Calculated properties

Q: What does mTASK give for CsScSe2 (space group C2/c, no. 15)?
A: The direction-averaged hole mass mh (harmonic mean) is 1.880 m₀.

Q: What does PBEsol give for Cd4MgSe5 (space group R3m, no. 160)?
A: The elastic stiffness coefficient c13 is 35.97 GPa, the elastic stiffness coefficient c33 is 79.84 GPa, the elastic stiffness coefficient c44 is 13.25 GPa, the Poisson's ratio (Hill) is 0.364, the polycrystalline longitudinal sound velocity is 3.703 km/s and the transverse wave speed cT in a polycrystalline solid is 1.715 km/s.

Task: estimate the PBEsol result for IrTiCu6 (space group P4/mmm).
Answer: density of states N(E) averaged over approximately EF ± 0.2 eV 0.944 states/eV per atom, Hill shear modulus 46.02 GPa, VRH-averaged elastic modulus E 127.3 GPa, elastic stiffness coefficient c11 215.7 GPa, elastic stiffness coefficient c12 151.1 GPa and elastic stiffness coefficient c13 174.9 GPa

Q: What does AM05 give for BCo2 (space group C2/m, no. 12)?
A: The density of states N(E) averaged over approximately EF ± 0.2 eV is 1.159 states/eV per atom, the spin polarisation near the Fermi level is -58.38 % and the highest spin moment of any atom is 1.071 μB.
When BCo2 (I4/mcm) is measured, the ordered moment is 0.764 μB (for Co, saturation magnetization).

Task: estimate the HSE06+BSE result for BClSe (space group Amm2, no. 38).
Answer: lowest direct exciton binding energy 1.003 eV and energy of the lowest optically active exciton 1.918 eV

Task: estimate the r2SCAN result for Cl6Cs2IrTl (space group Fm-3m, no. 225) (remark: doubtful: two programs disagree under PBEsol).
Answer: direction-averaged hole mass mh (harmonic mean) 3.125 m₀

Task: estimate the r2SCAN result for BeMgCd2Te4 (space group Cm).
Answer: average electron effective mass 0.14 m₀

Q: What does PBE0 give for ClGeN3 (space group P2_1/m, no. 11) (lattice fixed to that of PbN3Cl)?
A: The theoretical band-gap energy is 3.49 eV.

Q: What does DD-r2SCANH give for AsBa4Cl5 (space group Immm, no. 71)?
A: The theoretical band-gap energy is 3.35 eV.

Q: What does HSE06 give for Ag2K3NaTe3 (space group Amm2, no. 38)?
A: The mean atomic volume is 30.4 Å³ per atom.

Q: What does r2SCAN give for Ag3Ni (space group P4/mmm, no. 123)?
A: The basal-plane resistivity scaling figure of merit (ρ0λ) is 9.338 10⁻¹⁶ Ω m² and the ρλ figure of merit for c-axis transport is 10.68 10⁻¹⁶ Ω m².

Task: estimate the PBEsol result for AlH5Rb2 (space group P4/mmm, no. 123).
Answer: εs 7.0

Q: What does PBEsol give for CmCo2 (space group Fd-3m, no. 227) (remark: not the ground state)?
A: The mean atomic volume is 14.3 Å³ per atom.

Q: What does HISS+SOC give for AlBGa3N5 (space group R3m, no. 160)?
A: The mean atomic volume is 9.9 Å³ per atom.

Task: estimate the r2SCAN result for Ca2Pt3Sn (space group R-3m, no. 166).
Answer: phonon-induced electrical resistivity parallel to the basal plane at 300 K 25.74 micro-ohm cm, 300 K lattice-scattering resistivity along c 9.908 micro-ohm cm, EPC constant λ 0.365 and conduction-electron mean free path at 300 K 8.314 nm

Task: estimate the PBEsol+SOC result for Ba2GaSn (space group Amm2, no. 38).
Answer: density of states N(E) averaged over approximately EF ± 0.2 eV 0.816 states/eV per atom and mean Fermi velocity ⟨vF⟩ 2.146 10⁵ m/s

Q: What does EAM (force field) give for Cu3AuAg8 (space group C2/m) (remark: doubtful: the cell and its end members may not have kept one structure)?
A: The enthalpy of mixing ΔH_mix from the Immm end members AuAg2 and CuAg2 is -0.794 meV atom⁻¹.

Task: estimate the r2SCAN result for AlO8ScTa2 (space group P2/m, no. 10) (remark: doubtful).
Answer: average electron effective mass 0.96 m₀

Q: What does HSE06+D3(BJ) give for BeSe (space group P-3m1, no. 164)?
A: The theoretical direct gap Eg,dir is 5.169 eV.
As measured, BeSe (zincblende, F-43m) has a smallest direct gap of 5.5 eV (direct gap at zone centre).

Q: What does HSE06 give for AlPtTa (space group F-43m, no. 216) (ε = -3.6% along [110], all other strain components zero)?
A: The theoretical band-gap energy is 0.79 eV.

Task: estimate the PBEsol result for Na2Rh (space group Fm-3m, no. 225) (at 2 GPa) (remark: doubtful; without LO-TO splitting).
Answer: top zone-centre optical mode 188 1/cm

Q: What does HSE06 give for Al3AsP2 (space group C222, no. 21)?
A: The theoretical direct gap Eg,dir is 2.190 eV.

Task: estimate the r2SCAN result for TaVSn2 (space group I4mm) (at 2 GPa).
Answer: density of states N(E) averaged over approximately EF ± 0.2 eV 0.811 states/eV per atom and mean Fermi velocity ⟨vF⟩ 3.169 10⁵ m/s

Q: What does SCAN give for SiSrZn (space group P6_3/mmc, no. 194)?
A: The mean atomic volume is 23.7 Å³ per atom.